First-principles data

At the r2SCAN level, K2TlGdI6 in P21/c (remark: the magnetic order is undecided) shows a site magnetic moment (max.) of 7.01 μB, a magnetic polarization J of 0.18 T and an energy gain of the FM state over the most stable alternative spin configuration of 0.0 meV per magnetic atom.
According to r2SCAN+rVV10, CrIn₃₁Sn₁₆Se₁₆ in P2 (remark: the magnetic order is undecided) has a site magnetic moment (max.) of 3.37 μB, a magnetic polarization J of 0.00 T, a modulus of the electron spin polarization P(EF) of 0.00 % and an energy gain of the FM state over the most stable alternative spin configuration of -3 meV per magnetic atom.
At the r2SCAN level, PbTcO₃ in Fd3̄m shows a site magnetic moment (max.) of 1.46 μB, a magnetic polarization J of 0.42 T, a modulus of the electron spin polarization P(EF) of 96 % and an energy gain of the FM state over the most stable alternative spin configuration of 10 meV per magnetic atom.
According to r2SCAN, HfNi12Ga3 in P4/mmm (remark: the magnetic order is undecided) has a site magnetic moment (max.) of 0.38 μB, a magnetic polarization J of 0.17 T, a modulus of the electron spin polarization P(EF) of 69 % and an energy gain of the FM state over the most stable alternative spin configuration of 1 meV per magnetic atom.
At the r2SCAN level, Y3VO6 in R-3 (remark: the magnetic order is undecided) shows a site magnetic moment (max.) of 1.58 μB, a magnetic polarization J of 0.17 T and an energy gain of the FM state over the most stable alternative spin configuration of 0.0 meV per magnetic atom.
At the r2SCAN+rVV10 level, USbTe in P4/nmm (remark: the magnetic order is undecided) shows a site magnetic moment (max.) of 2.62 μB, a magnetic polarization J of 0.37 T, a modulus of the electron spin polarization P(EF) of 77 % and an energy gain of the FM state over the most stable alternative spin configuration of 3 meV per magnetic atom. In the lab, it shows an ordered moment of 1.93 μB (tetragonal P4/nmm, single crystal, for U, magnetization) and a saturation moment per atom of 0.64 μB (5 K, spontaneous moment from easy-axis magnetisation).
According to r2SCAN, ZrFeGe₂ in Pbam has a site magnetic moment (max.) of 2.56 μB, a magnetic polarization J of 0.00 T, a modulus of the electron spin polarization P(EF) of 0.00 % and an energy gain of the FM state over the most stable alternative spin configuration of -30 meV per magnetic atom.
At the r2SCAN level, Sc₁₆Co₂₄Ir₇Pd in C2/m shows a site magnetic moment (max.) of 1.66 μB, a magnetic polarization J of 0.00 T, a modulus of the electron spin polarization P(EF) of 0.00 % and an energy gain of the FM state over the most stable alternative spin configuration of -12 meV per magnetic atom.
According to PBEsol, Ba₁₅CuHf₁₆O₄₈ in I4mm (remark: the magnetic order is undecided) has a site magnetic moment (max.) of 0.54 μB, a magnetic polarization J of 0.01 T and an energy gain of the FM state over the most stable alternative spin configuration of 0.0 meV per magnetic atom.
According to r2SCAN, Zn15Hf16WO48 in P1 has a site magnetic moment (max.) of 0.91 μB, a magnetic polarization J of 0.02 T and an energy gain of the FM state over the most stable alternative spin configuration of 380 meV per magnetic atom.
At the r2SCAN+U level, SrCoRuO5 in C2/c shows a site magnetic moment (max.) of 2.75 μB, a magnetic polarization J of 0.11 T and an energy gain of the FM state over the most stable alternative spin configuration of -209 meV per magnetic atom.
At the r2SCAN level, TaMn₃Ni₁₂ in P4/mmm (remark: the magnetic order is undecided) shows a site magnetic moment (max.) of 3.64 μB, a magnetic polarization J of 1.05 T, a modulus of the electron spin polarization P(EF) of 9 % and an energy gain of the FM state over the most stable alternative spin configuration of 0.0 meV per magnetic atom.
According to r2SCAN+U, Ca₁₆Cr₁₅TaO₄₈ in P1̄ has a site magnetic moment (max.) of 2.24 μB, a magnetic polarization J of 0.04 T and an energy gain of the FM state over the most stable alternative spin configuration of -12 meV per magnetic atom.
At the r2SCAN level, orthorhombic YFeO₃ in Pnma shows a site magnetic moment (max.) of 3.80 μB, a magnetic polarization J of 0.00 T and an energy gain of the FM state over the most stable alternative spin configuration of -279 meV per magnetic atom. As measured, it has a saturation magnetisation of 0.01049 T (weak ferromagnetism of canted antiferromagnet).
According to r2SCAN, FeNi₅ in C2/m has a site magnetic moment (max.) of 3.04 μB, a magnetic polarization J of 1.18 T, a modulus of the electron spin polarization P(EF) of 67 % and an energy gain of the FM state over the most stable alternative spin configuration of 48 meV per magnetic atom.
According to r2SCAN, NaBa2OsO6 in Fm-3m has a site magnetic moment (max.) of 0.44 μB, a magnetic polarization J of 0.08 T, a modulus of the electron spin polarization P(EF) of 97 % and an energy gain of the FM state over the most stable alternative spin configuration of 13 meV per magnetic atom. Measurements on it find a saturation moment per atom of 0.02 μB (double perovskite).
At the r2SCAN+U level, SrV₄O₈ in C2/m (remark: the magnetic order is undecided) shows a site magnetic moment (max.) of 1.43 μB, a magnetic polarization J of 0.39 T and an energy gain of the FM state over the most stable alternative spin configuration of 0.0 meV per magnetic atom.
According to r2SCAN+U+rVV10, InCr(BO₃)₂ in R3̄ (remark: the magnetic order is undecided) has a site magnetic moment (max.) of 2.46 μB, a magnetic polarization J of 0.37 T and an energy gain of the FM state over the most stable alternative spin configuration of 0.0 meV per magnetic atom.
According to r2SCAN, BaSrCo2O6 in P-6m2 (remark: the magnetic order is undecided) has a site magnetic moment (max.) of 0.76 μB, a magnetic polarization J of 0.19 T, a modulus of the electron spin polarization P(EF) of 100 % and an energy gain of the FM state over the most stable alternative spin configuration of 4 meV per magnetic atom.
According to r2SCAN, GdCu₉In₂ in P4/mbm has a site magnetic moment (max.) of 7.11 μB, a magnetic polarization J of 0.50 T, a modulus of the electron spin polarization P(EF) of 3 % and an energy gain of the FM state over the most stable alternative spin configuration of 4 meV per magnetic atom.
At the r2SCAN level, Cr₄SiS₈ in F4̄3m shows a site magnetic moment (max.) of 2.72 μB, a magnetic polarization J of 0.00 T and an energy gain of the FM state over the most stable alternative spin configuration of -14 meV per magnetic atom.
According to r2SCAN+rVV10, Cs8AgCu16V7Se32 in P1 (remark: the magnetic order is undecided) has a site magnetic moment (max.) of 0.23 μB, a magnetic polarization J of 0.01 T and an energy gain of the FM state over the most stable alternative spin configuration of 0.0 meV per magnetic atom.
At the r2SCAN level, inverse spinel Mn₂FeO₄ in Imma shows a site magnetic moment (max.) of 3.83 μB, a magnetic polarization J of 0.61 T, a modulus of the electron spin polarization P(EF) of 100 % and an energy gain of the FM state over the most stable alternative spin configuration of -170 meV per magnetic atom. In experiments on Mn2FeO4 (spinel), the saturation moment per atom is 0.221 μB.
At the r2SCAN+rVV10 level, LiMn(CO3)2 in P-1 shows a site magnetic moment (max.) of 3.34 μB, a magnetic polarization J of 0.00 T and an energy gain of the FM state over the most stable alternative spin configuration of -10 meV per magnetic atom.